Simulation summary

PdTa2S4Se2, Se-site As (As_Se) (10-fold site) in a sheet, 25% As
functional: DFT-r2SCAN
density of states within about 0.4 eV of the Fermi level: 0.215 states/eV per atom

3R-MoS2 (space group R3m, no. 160), 2D slab, 1 layer
functional: rVV10
cleavage energy: 0.47 J/m²

CaCoSi2O6 (space group C2/c)
functional: DFT-PBEsol
formation energy: -2.53 eV per atom

tetragonal BeZn3O4 (space group I-42m, no. 121), neutral vacant Zn site (Va_Zn) (site 1 of 2), 32-atom cell, from the pure elements
functional: SevenNet-0 (machine-learned potential)
formation energy: 4.90 eV

tetragonal VFe3N (space group P4/mmm, no. 123)
functional: DFT-PBEsol
remark: doubtful
magnetic moment: 0.75 μB per atom

AgHgAsS3 (space group Cc)
functional: DFT-r2SCAN
calculated widest gap near the Fermi level: 1.496 eV
calculated gap between filled and empty levels: 1.496 eV
experiment: band gap 1.9 eV (powder)

CaAl2Si2, film, in (11-20) orientation,, about 8 Å thick, with Mg for the outermost Ca
functional: DFT-HSE06
ionization energy: 4.54 eV

monoclinic ordered SnS0.5SeTe0.5 (space group Pm, no. 6), 2D slab, 2 layers
functional: r2SCAN+D3(BJ)
cleavage energy: 0.30 J/m²

tetragonal SrSnP (space group P4/nmm, no. 129), (100) surface plane, 8.6 Å film
functional: DFT-PBEsol
density of states within about 0.2 eV of the Fermi level: 0.356 states/eV per atom

ZnSe, film, in (10-10) orientation,, about 10 Å thick
functional: DFT-r2SCAN
calculated smallest direct gap: 2.136 eV

hexagonal NbWTe4 (space group P-6m2, no. 187)
functional: rev-vdW-DF2
remark: doubtful
lattice constant c: 13.90 Å

Ti3AlC2 MAX phase, C-site N (N_C), 1 in 16
functional: MACE-MPA-0 (machine-learned potential)
substitution energy: -1.66 eV

Sr4Ca4Sn3Ge (space group Pm)
functional: vdW-DF-C09
energy of mixing from SrCaSn and SrCaGe in the Pnma structure: 5.154 meV/atom

Ir3Rh (space group I4/mmm)
functional: DFT-PBEsol
lattice constant a: 3.816 Å
lattice constant c: 7.638 Å
density: 20.29 g/cm³
mean distance to the nearest neighbour: 2.699 Å
shortest distance between two atoms: 2.699 Å

triclinic In3GaAl2N6 (space group P1, no. 1), neutral N self-interstitial (N_i), 24-atom cell
functional: DFT-HSE06
calculated widest gap near the Fermi level: 1.613 eV
calculated gap between filled and empty levels: 1.613 eV
net spin moment of the cell: 0.999 μB
largest spin moment on one atom: 0.403 μB

WMo3N4 (space group P-6m2), neutral Mo vacancy (site 1 of 2), 32-atom cell
functional: DFT-PBE
density of states within about 0.4 eV of the Fermi level: 0.397 states/eV per atom

bcc In, (110) surface plane, 15.8 Å film
functional: DFT-PBEsol
mean distance to the nearest neighbour: 3.193 Å
distance between the film's outermost nuclei: 13.08 Å
shortest distance between two atoms: 3.179 Å

tetragonal CoNiCdGe (space group P4mm, no. 99), (110) surface plane, 6.0 Å film
functional: DFT (LDA)
remark: doubtful: it includes the strain energy of another functional's geometry
surface energy: 1.47 J/m²

rhombohedral YAlO3 (space group R32, no. 155)
functional: HSE06@PBE
calculated band gap: 6.04 eV

orthorhombic TiRuO4 (space group Cmmm, no. 65)
functional: DFT-PBEsol
volume: 10.4 Å³ per atom

rhombohedral Ga2Al2C3 (space group R-3m, no. 166), (11-20) surface plane, 5.0 Å film
functional: DFT-PBE
mean distance to the nearest neighbour: 1.963 Å
distance between the film's outermost nuclei: 3.612 Å
shortest distance between two atoms: 1.918 Å

MnCoSi (space group Pnma), (010) surface, 5.3 Å film
functional: PET-OMat-S (machine-learned potential)
surface energy: 2.44 J/m²

YPtSb (space group F-43m), (110) surface, 4.6 Å film
functional: DFT-PBE
surface energy: 1.06 J/m²

orthorhombic Li2VAlO4 (space group Pmmn, no. 59), (100) surface plane, 10.1 Å film
functional: PBE+U
magnetic moment: 0.25 μB per atom

pyrite-type PtP2 (space group Pa-3), (001) surface, 8.5 Å film
functional: SCAN
work function: 5.39 eV

open-framework Si (Si24), (001) surface plane, 6.4 Å film, hydrogen-capped
functional: DFT-PBEsol
ionization energy: 4.53 eV

B1 KCl
functional: DFT-PBEsol
lattice constant a: 6.223 Å
density: 2.054 g/cm³
mean distance to the nearest neighbour: 3.112 Å
shortest distance between two atoms: 3.112 Å
experiment: a = 6.293 Å (sylvite, rock salt, 298 K, X-ray diffraction), density 1.98 g/cm³ (cubic, 298 K)

hexagonal CsMgCl3, neutral Cs self-interstitial (Cs_i), 30-atom cell
functional: PBE+D3(BJ)
net spin moment of the cell: 0.997 μB
largest spin moment on one atom: 0.132 μB

HfVO4, film, in (010) orientation,, about 13 Å thick ({110} on the underlying tetragonal axes)
functional: DFT-HSE06
magnetic moment: 0.17 μB per atom

trigonal ordered Cd0.5Hg0.5S (space group P3m1, no. 156), (11-20) surface plane, 6.2 Å film
functional: DFT-PBEsol
electron affinity: 4.28 eV

tetragonal VNbO4 (space group P-42_1m, no. 113)
functional: SevenNet-l3i5 (machine-learned potential)
volume: 11.6 Å³ per atom

InAl2GaO6 (space group R3)
functional: DFT-PBEsol
remark: doubtful
hole mass (harmonic mean over directions): 1.931 m_e